DFT results

crystal, symmetry, method, atomic volume [Å3/atom], measured
CsAuSiSe3, "C2/m, #12", r2SCAN+rVV10, 31.3, -
PdIr7N16, P1, DFT-r2SCAN, 9.2, -
α-ZnP2O6, -, DFT-r2SCAN, 11.4, volume = 11.31 Å³/atom (diffraction)
NdPdSn, "P-62m, #189", DFT-r2SCAN, 23.1, -